Calculated properties

Calculations on Ga8As3Sb5 [P3m1] with r2SCAN meta-GGA yield a lattice constant a of 4.208 Å, a lattice constant c of 27.75 Å, a volumetric mass density of 5.430 g/cm3 and an average distance from each atom to its closest neighbor of 2.550 Å.
With DFT (PBEsol), we obtain for FeCo3B4 [Pm] (-1.5% uniaxial strain along [010]) a lattice constant a of 3.916 Å, a cell length b of 2.981 Å, a lattice constant c of 5.160 Å, a volumetric mass density of 7.605 g/cm3, an average distance from each atom to its closest neighbor of 1.948 Å and a smallest first-neighbour distance of iron of 2.088 Å.
Calculations on Al2CoPd6 [Fmmm, no. 69] (-2% equibiaxial strain in (001)) with PET-OMat-S (machine-learned potential) yield an E_strain of 8.156 meV per atom and a mean in-plane stress (negative in compression) of -4.761 GPa.
With DFT (PBEsol), we obtain for Co2Sc2Ta [Cmmm, no. 65] a lowest q = 0 optical phonon frequency ν_opt (minus sign if imaginary) of 49.43 cm^-1.
Calculations on Al6LaMn [P4/mmm, no. 123] (AFM stacking of FM (100) layers) with DFT (PBEsol) yield a N(E) within ~0.4 eV of EF of 0.572 states/eV per atom, a largest on-site spin moment of 2.131 μB and an energy referenced to the solution from a ferromagnetic initial guess of 61.58 meV per Mn atom.
With MACE-MPA-0 (machine-learned potential), we obtain for Ba2LaO6Ta [P21/c, no. 14] a volume per atom of 16.6 Å³/atom.
Calculations on In4S4Sn [Pa-3, no. 205] with HSEsol yield a me* of 0.17 m_e.
With PET-OMat-S (machine-learned potential), we obtain for GeIr3Mn2 [P63/mmc, no. 194] (remark: not the ground state) an elastic modulus C44 of 21.30 GPa, a ν (Hill average) of 0.386, a longitudinal sound velocity vl (polycrystalline) of 4.396 km/s, a speed of sound (shear waves, polycrystal) of 1.893 km/s and a Debye temperature derived from elastic moduli of 254.8 K.
Calculations on Fe2Pt [Fd-3m, no. 227] (AFM ↑↑↓↓) with DFT-LDA yield a magnetic moment per atom of 0.00 Bohr magnetons per atom.
Calculations on Ag2GeMgSe4 [Ama2, no. 40] with r2SCAN meta-GGA yield a volumetric mass density of 5.049 g/cm3, an average distance from each atom to its closest neighbor of 2.461 Å, a lattice constant a of 8.551 Å, a cell length b of 8.497 Å and a lattice constant c of 11.38 Å.
With DFT (PBEsol), we obtain for Br5Cs2OTa [I4mm, no. 107] (remark: without LO-TO splitting) a highest phonon wavenumber at q = 0 (without LO–TO splitting) of 914 cm^-1.
With DFT (PBEsol), we obtain for Li2Nb2Se3S [P3m1] a me* of 0.50 m_e.
With HSE06 hybrid DFT, we obtain for Pt8Zr [I4/mmm] a N(E) within ~0.2 eV of EF of 0.715 states/eV per atom.
With SCAN, we obtain for AgPt6Zr [P4/mmm, no. 123] (remark: doubtful: it includes the strain energy of another functional's geometry) a formation enthalpy of -0.63 eV/atom.
With BLYP, we obtain for ScNiLiAl [F-43m] a formation enthalpy of -0.51 eV/atom.
Calculations on NbRh2Zn [Fm-3m, no. 225] with r2SCAN meta-GGA yield a lattice constant a of 6.168 Å, a volumetric mass density of 10.30 g/cm3 and an average distance from each atom to its closest neighbor of 2.671 Å.
With WC, we obtain for BaTiO3 [Amm2] a me* of 0.78 m_e. Experiment gives BaTiO3 (P4mm) an electron mass of 6.5 m_e (n-type).
Calculations on GeSnSTe [P4/mmm] (at 6 GPa) with SCAN yield a volume per atom of 23.8 Å³/atom.
With PET-OMat-S (machine-learned potential), we obtain for MoOsTa2 [Fm-3m, no. 225] (+3% equibiaxial strain in (111)) an E_strain of 36.42 meV per atom and a mean in-plane stress (negative in compression) of 11.70 GPa.
With WC, we obtain for zinc metagermanate [Amm2, no. 38] a computed direct band gap of 1.234 eV.
With DD-PBE0, we obtain for HgMg2Se4Zn [Cm, no. 8] (uniaxially strained by -2% along [100]) a computed direct band gap of 2.020 eV.
Calculations on Pb4SrTe5 [R-3m, no. 166] (-0.8% equibiaxial strain in (0001)) with PET-OMat-S (machine-learned potential) yield an E_strain of 0.679 meV per atom and a mean in-plane stress (negative in compression) of -0.380 GPa.
Calculations on Bi2O2Se [I4/mmm] (-0.75% uniaxial strain along [100]) with HSE06 hybrid DFT yield a computed direct band gap of 2.159 eV, a hole effective mass (harmonic mean over directions) of 0.453 m_e, an E_strain of 0.440 meV per atom and an applied uniaxial stress (σ > 0 for tension) of -1.007 GPa. In the lab, unstrained Bi2O2Se (I4/mmm) shows a hole mass of 0.3 m_e (single crystal, transverse, ARPES).
With SCAN, we obtain for BiMoN3 [Ama2] (+1% uniaxial strain along [100]) a hole effective mass (harmonic mean over directions) of 0.457 m_e.